First-principles data

Compound	Symmetry	System	Method	Remark	Result	observed
TaNb2CN2	P-6m2	-	MACE-MPA-0 (machine-learned potential)	-	atomic volume 11.1 Å3/atom	-
ReNiBi	F-43m	-	rSCAN	-	net magnetic moment μ 1.20 μ_B/atom	-
guyanaite (HCrO2)	Pmn2_1	-	r2SCAN	not the ground state; doubtful	total-energy difference E − E_Cmcm -38.15 meV/atom	-
Pd3Cu3Sn2	R-3m	at 16 GPa	PBEsol	-	density of states N(E) averaged over approximately EF ± 0.2 eV 0.279 states/eV per atom	-
magnetite (Fe3O4)	-	-	PBEsol	-	a 8.267 Å; volumetric mass density 5.445 g cm⁻³; avg. NN distance rNN 1.905 Å; smallest first-neighbour distance of iron 1.855 Å; longest center-to-vertex distance in the Fe coordination polyhedron 2.030 Å	a = 8.37 Å (inverse spinel, X-ray diffraction), density = 5.18 g/cm³ (298 K)
Pb2HfZrO6	P4/mmm	-	HSE06	-	calculated bandgap energy 3.51 eV	-
SbNbO4	P2_1/c	started as P-1	r2SCAN	-	lowest zone-center optical phonon frequency (negative if imaginary) 47.39 1/cm; mean clamped-ion dielectric constant 5.221; direction-averaged n(0) 2.285	SbNbO4 (stibiocolumbite, Pna21): refractive index = 2.3977 (at 589 nm, least principal value, natural mineral, may contain Ta)
Sn2PbSi	R3m	-	LAK	-	atomic volume 35.0 Å3/atom	-
MgBe2P2	P-3m1	-1.6% uniaxial strain along [11-20]	LDA	-	a 3.596 Å; lattice parameter c 6.146 Å; volumetric mass density 2.541 g cm⁻³; avg. NN distance rNN 2.258 Å; smallest first-neighbour distance of beryllium 2.165 Å; longest center-to-vertex distance in the Be coordination polyhedron 2.206 Å	unstrained MgBe2P2 (P-3m1): a = 3.65, c = 6.222 Å (Guinier X-ray powder diffraction)
Y2In3AlN6	Cm	-	PET-OMAD-S (machine-learned potential)	-	lowest zone-center optical phonon frequency (negative if imaginary) -96.29 1/cm	-
SnHfO4	Pnc2	on the lattice of SnGeO4	HSE06@PBE	-	calculated bandgap energy 5.59 eV	-
MgHfO3	R32	-	PBEsol	-	atomic volume 11.3 Å3/atom	-
K2Pb2Se5	C2/c	-	LDA	-	volumetric mass density 6.017 g cm⁻³; avg. NN distance rNN 2.799 Å; a 9.079 Å; unit cell dimension b 8.179 Å; lattice parameter c 13.53 Å; lattice parameter β (conventional cell) 102.8 deg	-
NbWCo4	F-43m	-	PBEsol	-	volumetric mass density 11.92 g cm⁻³; avg. NN distance rNN 2.458 Å; a 6.585 Å; mean Nb-site bond distance (CN = 16) 2.761 Å	-
CrN	I4/mmm	on the lattice of MoN	r²SCAN+rVV10	doubtful	density of states N(E) averaged over approximately EF ± 0.2 eV 0.742 states/eV per atom; mean carrier speed at the Fermi energy 3.504 10⁵ m/s	-
Ge5SiN8	F-43m	+3% biaxial strain in the (111) plane	HSE06@PBE	-	calculated bandgap energy 2.44 eV	-